First-principles data

| Compound | Space group | Case | measured | Theory | Remark | Calculated band gap [eV] |
|---|---|---|---|---|---|---|
| Cl6 In1 Sc1 Tl2 | No. 146 | - | - | DFT-HSE06 | - | 3.68 |
| As1 Ga2 In2 P2 Sb1 | No. 3 | under biaxial strain of -2% in the (100) plane | - | DFT-PBEsol | doubtful: the gap is so narrow that the bands may be crossed or inverted | 0.04 |
| Li7 Ni1 | No. 225 | with the lattice vectors of NiAg7 | - | DFT-HSE06 | - | 0.00 |
| Fe3 Ge1 | No. 221 | under biaxial strain of +0.8% in the (001) plane | - | DFT-HSE06 | - | 0.00 |
| Al3 Ni1 Ru2 | No. 164 | +4.5% biaxial strain parallel to (0001), zero out-of-plane strain | - | DFT (LDA) | - | 0.00 |
| Cu1 O2 Sr1 | No. 65 | - | Cu1 O2 Sr1 (phase not stated): optical gap 1.8 eV (charge-transfer gap) | HSE12 | - | 0.00 |
| A-type Lu2O3 | - | - | Lu2O3 (Ia-3): band gap 5.5 eV (optical edge) | DFT-HSE06 | - | 5.47 |
| GeSiO4 | Cmmm | at 9 GPa | - | rVV10 | - | 2.92 |
| C1 Pb5 Si2 | No. 35 | - | - | HSEsol | - | 0.00 |
| Al1 Lu1 Nb2 O8 | No. 8 | - | - | AM05 | - | 3.23 |
| Sn6S5Te | C2/m | on the lattice of Pb6S5Te | - | r2SCAN-L | - | 0.00 |
| Cl5 Cr1 Li2 O1 | No. 8 | - | - | DFT-HSE06 | - | 2.62 |
| Ge1 O4 Sn1 | No. 47 | under uniaxial strain of +3% in the [100] direction | - | TASK | - | 2.15 |
| Cu2ZnGeTe4 | I-4 | -2% uniaxial strain along [100] | - | HISS+SOC | - | 0.74 |
| Hf1 Nb2 Si6 | No. 21 | - | - | MS2 | - | 0.00 |
| Ge1 Ti1 Zr1 | No. 25 | - | - | HISS | - | 0.00 |
| Mg1 Te4 Y2 | No. 166 | - | - | DFT (LDA) | - | 1.14 |
| S6 Se1 Sn4 Te1 | No. 1 | - | - | DFT-r2SCAN | - | 0.70 |
| Co2 Mn1 Sn1 | No. 225 | - | - | DFT-HSE06 | - | 0.00 |
| C5 Ge1 Si4 | No. 8 | - | - | DFT-HSE06 | - | 0.00 |
| Al4 As3 In1 N2 | No. 160 | with the lattice vectors of InAl4N2P3 | - | HSEsol | - | 0.00 |
| Al1 Ga3 N4 | No. 8 | - | Al0.25Ga0.75N (alloy): optical gap 4.2 eV (film, nanostructure, 10 K, approximate absorption edge, waveguide layer in GaN quantum dot heterostructure, photoluminescence excitation) | DFT-HSE06 | - | 3.75 |
| Cd1 Ge1 In2 O6 | No. 148 | - | - | M06 | - | 3.02 |
| Ag3 Cu3 Mo2 | No. 38 | - | - | DFT-HSE06 | - | 0.00 |